Simulation summary

Compound  Symmetry  Case  Theory  Result  observed
rhombohedral InGa₄PBi₄  R3m, #160  -  optPBE-vdW  calculated band gap 0.00 eV  -
tetragonal Ta₄Au  I4/m, #87  +2% biaxial strain in the (110) plane  vdW-DF2  volume 19.6 Å³ per atom  -
cubic Ba₂MgCrO₆  Fm3̄m, #225  -  DFT-PBEsol  density 6.061 g/cm³; mean distance to the nearest neighbour 2.057 Å; lattice constant a 7.883 Å; mean distance from the Ba site to its 12 nearest neighbours 2.790 Å  -
tetragonal TiRu₅Si₄  P4/mmm, #123  -  DFT-PBEsol  volume 12.7 Å³ per atom  -
AuCu3  Pmmm  -  SCAN+rVV10  calculated band gap 0.00 eV  AuCu3 (phase not stated): band gap = 0 eV (metallic, no gap)
tetragonal Fr₂RhF₅  P4/mmm, #123  -3% biaxial strain in the (001) plane  DFT (LDA)  net magnetic moment 0.04 μB per atom  -
rhombohedral RuCu₅  R32, #155  -  DFT-PBEsol  density of states within about 0.2 eV of the Fermi level 0.825 states/eV per atom; shear modulus (Hill average) 58.23 GPa; Young's modulus (Hill average) 158.5 GPa; elastic constant C11 284.4 GPa; elastic constant C12 170.5 GPa; elastic constant C13 120.2 GPa  -
hexagonal TiAl₂  P6/mmm, #191  -  hybrid DFT (HSE06)  volume 15.8 Å³ per atom  TiAl2 (Cmmm): volume = 16.09 Å³/atom (diffraction)